First-principles data

Ag2GaAl2 [P-3m1] by optB88-vdW → formation energy 0.07 eV atom⁻¹
Y3Ge2 (yttrium germanide) [R-3m] by LDA → N(E) within ~0.2 eV of E_F 1.281 states/eV per atom
Na3WO3F3 [R3] by PBEsol → C33 66.63 GPa, C44 25.78 GPa, Poisson's ratio from the Hill-averaged bulk and shear moduli 0.274, longitudinal acoustic velocity (polycrystalline average) 4.257 km/s, polycrystalline transverse sound velocity 2.376 km/s, Debye temperature derived from elastic moduli 331.9 K
strontium disilicide [P63mc] by PBEsol → frequency of the lowest Γ-point optical mode (negative values denote imaginary frequencies) 80.25 cm^-1, basal-plane resistivity due to electron-phonon scattering at 300 K 26.15 micro-ohm cm, c-axis ρ_e-ph at 300 K 28.28 micro-ohm cm, λ_ep 0.136, mean free path of electrons at 300 K 21.36 nm
silver orthothiophosphate [Pmn21], +0.5% (100) biaxial strain by evGW0@r²SCAN → calculated direct gap E_g,dir 2.170 eV [measured: unstrained Ag3PS4 (Pmn21): band gap = 2.43 eV (powder, diffuse reflectance)]
SrBi2Ga2O7 (strontium bismuth gallium oxide) [R32] by PBEsol → frequency of the lowest Γ-point optical mode (negative values denote imaginary frequencies) -81.16 cm^-1, relative permittivity ε_r (electronic contribution, averaged over directions) 3.905, directionally averaged long-wavelength refractive index 1.976, birefringence Δn (n_e − n_o) -0.179
MgScTa intermetallic [I4mm] by LDA+SOC → N(E) within ~0.2 eV of E_F 0.603 states/eV per atom, mean Fermi velocity ⟨v_F⟩ 2.741 10⁵ m/s
SrMgAg5 [I-4m2] by r²SCAN+D3(BJ)-ATM → volume 20.3 A^3/atom
SrTaP2O8 [C2/m] by r²SCAN+D3(BJ)-ATM → formation energy -2.78 eV atom⁻¹
Zr3CuAu2Ga3Sn3 [P-1] by optB88-vdW → N(E) within ~0.4 eV of E_F 0.400 states/eV per atom
Cd3HgSb4AsP3 [Cm] by SOGGA → N(E) within ~0.4 eV of E_F 0.365 states/eV per atom, ΔE_mix vs. R3m Cd3HgSb4As4 and R3m Cd3HgSb4P4 3.049 meV per atom
Ba2MnO3 (barium manganese oxide) [Immm] by HSE06 (remark: without LO-TO splitting) → highest optical phonon frequency at Γ 481 cm^-1
CdAl5 intermetallic [P-1] by PBEsol → density ρ 3.981 g/cm3, mean nearest-neighbour (NN) spacing 2.825 Å, lattice constant a 2.897 Å, lattice parameter b 4.990 Å, length of lattice vector c 7.682 Å, mean bond length between the Cd site and its 12 nearest neighbours 2.938 Å
Sc3Ag2 [P-3m1] by PBEsol → C33 128.6 GPa, C44 30.71 GPa, direction-averaged ω_p 2.926 eV, bare in-plane plasma frequency ω_p,ab 2.896 eV, Drude plasma frequency for light polarized along c 2.987 eV, direction-averaged ρλ 14.58 10⁻¹⁶ Ω m²
MgYAlGe2 (magnesium yttrium aluminum germanide) [P3m1] by r2SCAN → volume 21.8 A^3/atom
BeCd2Se3 [P3m1] by PBEsol → C13 41.29 GPa, C33 117.0 GPa, C44 16.71 GPa, Poisson's ratio from the Hill-averaged bulk and shear moduli 0.350, longitudinal acoustic velocity (polycrystalline average) 3.876 km/s, polycrystalline transverse sound velocity 1.863 km/s